Q: What does HSE06 give for monoclinic barium selenite (BaSeO₃) [P2₁/m]?
A: The calculated E_gap is 5.30 eV.

Task: estimate the HISS+SOC result for orthorhombic tantalum niobium silicide TaNbSi [Fmmm].
Answer: calculated E_gap 0.00 eV

Q: What does r2SCAN give for stannite copper cadmium germanium selenide [I4̄2m] (uniaxial [100] strain of +1.6%) (remark: doubtful: the gap is so narrow that the bands may be crossed or inverted)?
A: The calculated E_gap is 0.12 eV.
Experiment gives unstrained Cu2CdGeSe4 (α, stannite type, I-42m) a band gap of 1.2 eV.

Task: estimate the HSE12 result for ScAl2N3 [P3m1] (at 12 GPa).
Answer: calculated E_gap 4.55 eV

Q: What does HSE06 give for rhombohedral cadmium lead sulfide Cd₄PbS₅ [R3m] (keeping the Cd₄HgS₅ lattice)?
A: The calculated E_gap is 2.08 eV.

Task: estimate the PBEsol result for tetragonal Ga₂GeTe [I4̄2d] (P = 4 GPa).
Answer: calculated E_gap 0.66 eV

Q: What does HISS+SOC give for rhombohedral magnesium cadmium telluride MgCd₅Te₆ [R3]?
A: The calculated E_gap is 1.84 eV.

Q: What does LDA give for tetragonal strontium iron phosphide SrFe₂P₂ [I4/mmm]?
A: The calculated E_gap is 0.00 eV.
In experiments on it, the band gap is 0 eV (a metal, no gap).

Q: What does r2SCAN give for Ru2IrNi [Pmm2]?
A: The calculated E_gap is 0.00 eV.

Q: What does MS-B86bl give for hexagonal strontium gold arsenide SrAuAs [P6₃mc] (keeping the CaAuAs lattice)?
A: The calculated E_gap is 0.00 eV.

Task: estimate the HSE06 result for orthorhombic SnPbSeTe [Pmn2₁].
Answer: calculated E_gap 0.98 eV

Q: What does HSE06 give for orthorhombic Hf-V-Mn compound HfV₂Mn [Immm]?
A: The calculated E_gap is 0.00 eV.

Q: What does LAK give for hexagonal molybdenum phosphide?
A: The calculated E_gap is 0.00 eV.
In experiments on it, the band gap is 0 eV (a metal, no gap).

Task: estimate the LDA result for orthorhombic mercuric selenide (HgSe) [Pnma] ((100) biaxial strain, ε = -1.5%).
Answer: calculated E_gap 0.00 eV
As measured, unstrained HgSe (F-43m) has a band gap of 0.0 eV (zero-gap material).

Task: estimate the HSE06 result for cubic cesium potassium lanthanum fluoride Cs₂KLaF₆ [Fm3̄m].
Answer: calculated E_gap 8.02 eV

Task: estimate the LDA+U result for orthorhombic ZnLi₂SiS₄ [Pmn2₁].
Answer: calculated E_gap 2.76 eV
Experimentally, ZnLi2SiS4 (orthorhombic) has a band gap of 3.9 eV.

Task: estimate the B3PW91 result for tetragonal ordered Mg₀.₅Zn₀.₅BeS₂ [P4̄2m].
Answer: calculated E_gap 4.66 eV

Task: estimate the r2SCAN result for orthorhombic Y₃SbTe₂ [Immm].
Answer: calculated E_gap 0.00 eV

Q: What does HSE06 give for Cd4HgTe5 [Imm2]?
A: The calculated E_gap is 1.15 eV.
Experiment gives Cd4HgTe5 (alloy, F-43m) a band gap of 1.05 eV (300 K, optical transmission).

Q: What does CAM-B3LYP give for monoclinic hafnium zirconium tin sulfide HfZrSnS₆ [Cm] (biaxially strained by +2% in the (001) plane, cell otherwise fixed)?
A: The calculated E_gap is 4.36 eV.

Task: estimate the HSE06 result for SrO2 [Cmcm] (-3% uniaxial strain along [100], other dimensions held).
Answer: calculated E_gap 4.51 eV

Task: estimate the HSE06 result for CdHgS2 [I-42d].
Answer: calculated E_gap 1.22 eV

Q: What does PBEsol give for orthorhombic Y-Pt-Cu compound Y₂PtCu [Amm2] (keeping the La₂PtCu lattice)?
A: The calculated E_gap is 0.00 eV.

Q: What does HISS give for trigonal SnPtS₂Se₂ [P3̄m1] ((0001) biaxial strain, ε = +2%)?
A: The calculated E_gap is 0.76 eV.

Task: estimate the HISS result for orthorhombic Ba-Zn-Sn compound BaZnSn [Cmcm].
Answer: calculated E_gap 0.00 eV

Task: estimate the HSE06 result for cubic magnesium scandium niobium oxide Mg₂ScNbO₆ [Fm3̄m].
Answer: calculated E_gap 2.45 eV

Task: estimate the HSEsol result for orthorhombic Nb-Cr compound Nb₅Cr [Cmmm].
Answer: calculated E_gap 0.00 eV

Q: What does HISS give for orthorhombic ordered PbGe₀.₅Sn₀.₅ [Pmm2]?
A: The calculated E_gap is 0.00 eV.

Task: estimate the HSE06 result for tetragonal Cu₂CdSiTe₄ [I4̄2m] (keeping the Cu₂ZnSiTe₄ lattice).
Answer: calculated E_gap 1.37 eV

Q: What does HSE06 give for monoclinic ordered HgGeP₁.₅Sb₀.₅ [C2]?
A: The calculated E_gap is 0.34 eV.

Q: What does HSE06 give for hexagonal plutonium trichloride (PuCl₃) [P6₃/m] ((0001) biaxial strain, ε = +3%) (remark: doubtful)?
A: The calculated E_gap is 0.00 eV.

Q: What does HSE06+D3 give for rhombohedral TaS₂H [R3m]?
A: The calculated E_gap is 2.83 eV.